First-principles data

crystal; space group; measured; functional; result
Ta3AlC; Cmcm; -; r2SCAN; ΔHf -0.5 eV atom⁻¹
orthorhombic AlCsBr4; Pnma; -; r2SCAN+rVV10; "principal EFG component Vzz at the Cs site -3.09 ×10²¹ V/m²; ηQ(Cs) 0.19; abs(CQ) for Cs 0.256 MHz; position of the highest-frequency peak in the cesium NQR spectrum 0.055 MHz; principal EFG component Vzz at the Al site -0.33 ×10²¹ V/m²; ηQ(Al) 0.65"
Sr2InNbO6; Fm-3m; Sr2InNbO6 (P21/c): volume 13.36 Å³/atom (diffraction); r2SCAN; average volume per atom 14 Å³/atom
tetragonal Bi3Pd4Ba2Li; P-4m2; -; r2SCAN+rVV10; "⟨q_Bader⟩(Li) 0.87 e; ⟨q_Bader⟩(Ba) 1.27 e; ⟨q_Bader⟩(Pd) -0.74 e; ⟨q_Bader⟩(Bi) -0.16 e"
C9H13F6N2O2PRu; P1; -; r2SCAN+rVV10; mean Bader basin volume V_Bader of F 14.6 Å³
orthorhombic CrTi5; Cmmm; -; r2SCAN; net magnetic moment μ 0.0 Bohr magnetons per atom
triclinic Rb7GdFe6O34P8; P-1; -; r2SCAN+U shifted to the HSE06 gap; "threshold energy for direct absorption of 1 per micrometer 3.82 eV; calculated absorption threshold measured from the band-gap energy 0.11 eV; threshold energy for direct absorption of 10 per micrometer 3.98 eV; absorption coefficient at 589 nm from direct transitions 0.00 per μm; limiting efficiency of a 0.5-micrometre-thick solar cell based on the direct absorption spectrum 0.2 %"
monoclinic YK2RbF6; P21/c; -; HSE06; calculated band gap 8.5 eV